Calculated properties

Compound  Space group  System  Method  Atomic volume [Å³ per atom]  lab value
Bi₄NO₄I  C2/m  -  MACE-MPA-0 (machine-learned potential)  20.1  -
wurtzite AlP  -  -  LAK  20.8  -
TiSn3S4Se4  Cm  +3% uniaxial strain along [100]  DFT-r2SCAN  25.1  -
YScAlN3  P3m1  +0.8% uniaxial strain along [1-100]  PET-OMat-S+D3(BJ) (machine-learned potential)  11.3  -
V₃Sb₂Se₃  P6̄2m  -  PET-OMat-S (machine-learned potential)  20.5  -
GaAl₂As₃  P3m1  +2.4% biaxial strain in the (0001) plane  WC  24.1  -
W₂MoSi₆  C222  -0.5% uniaxial strain along [001]  r2SCAN+rVV10  13.2  -
PtNiGeSi  Pmn2₁  -  DFT-PBEsol  14.1  -
calcite-type GaBO3  R-3c  +2% biaxial strain in the (10-10) plane  DFT-r2SCAN  8.8  unstrained GaBO3 (R-3c): volume = 8.53 Å³/atom (100 K, diffraction)
ZrPtSe₄  P2/m  at 2 GPa  r2SCAN+D3(BJ)  22.2  -
K₂MnS₂  Ibam  -0.8% uniaxial strain along [100]  MACE-MPA-0+D3(BJ) (machine-learned potential)  26.7  unstrained K2MnS2 (Ibam): volume = 27.06 Å³/atom (diffraction)
hcp Sn  -  -  PET-MAD-S 1.6 (machine-learned potential)  27.1  Sn (I41/amd): volume = 27.06 Å³/atom (298 K, diffraction)